Computed values

As measured, unstrained TiRuSi (Ima2) has a volume of 14.16 Å³/atom (diffraction). We ran HSE12s on TiRuSi (Pnma) (+1% uniaxial strain along [010]) and found that its average volume per atom is 14 Å³/atom.
We ran r2SCAN+SOC on ScTa2Ga4 (I4/mmm) (-0.75% biaxial strain in the (001) plane) and found that its average volume per atom is 17 Å³/atom.
Experiment gives unstrained BaS (Fm-3m) a volume of 32.58 Å³/atom (diffraction). We ran mBEEF on B1 barium sulphide (under biaxial strain of +2.4% in the (111) plane) and found that its average volume per atom is 34 Å³/atom.
We ran GGA-PBEsol on LiAuZn$_2$Ge (I4mm) and found that its average volume per atom is 17 Å³/atom.
We ran r²SCAN on CuBSSe (Cc) (under biaxial strain of +0.8% in the (100) plane) and found that its average volume per atom is 16 Å³/atom.
We ran GGA-PBEsol on LaAuInGa2 (Imm2) and found that its average volume per atom is 22 Å³/atom.
When NbZn$_2$Al (P4/mmm) is calculated with LDA, the average volume per atom is 14 Å³/atom.
We ran GGA-PBEsol on Zr$_6$In$_2$N (P4/mmm) (uniaxial [110] strain of +1%) and found that its average volume per atom is 20 Å³/atom.